GdLu3S6 (space group P21/m) by r2SCAN → volume 22 A^3/atom [expt.: volume 22.55 Å³/atom (diffraction)]
rhombohedral Er$_8$Eu$_7$SrTe$_{16}$ (space group R$\bar{3}$m, rhombohedral) by r2SCAN+rVV10 → volume 31 A^3/atom
tetragonal P$_3$Pt$_4$Sr$_2$ (space group I$\bar{4}$m2, tetragonal) by r2SCAN → volume 19 A^3/atom
tetragonal Sb$_4$Sc$_5$Te (space group I4/m, tetragonal) by r2SCAN+rVV10 → volume 25 A^3/atom
beta-SSn by r2SCAN+rVV10 → volume 24 A^3/atom [expt.: SSn (Pnma): volume 24.54 Å³/atom (diffraction)]
LaCoGeN (space group P4/nmm) by r2SCAN → volume 16 A^3/atom
AgSc7B24O48 (space group C2) by PBE0 → volume 12 A^3/atom
rhombohedral CrK$_3$MnO$_8$ (space group R3m, rhombohedral) by r2SCAN → volume 16 A^3/atom
rhombohedral BiTe$_3$Y (space group R3m, rhombohedral) by rev-vdW-DF2 → volume 34 A^3/atom
tetragonal CuInTi$_2$ (space group I4/mmm, tetragonal) by r2SCAN+rVV10 → volume 16 A^3/atom
orthorhombic O$_7$Sr$_2$Ta$_2$ (space group Cmcm, orthorhombic) by r2SCAN+rVV10 → volume 14 A^3/atom [expt.: O7Sr2Ta2 (Cmc21): volume 13.84 Å³/atom (diffraction)]
tetragonal BiHo$_5$Ni$_2$ (space group I4/mcm, tetragonal) by r2SCAN → volume 24 A^3/atom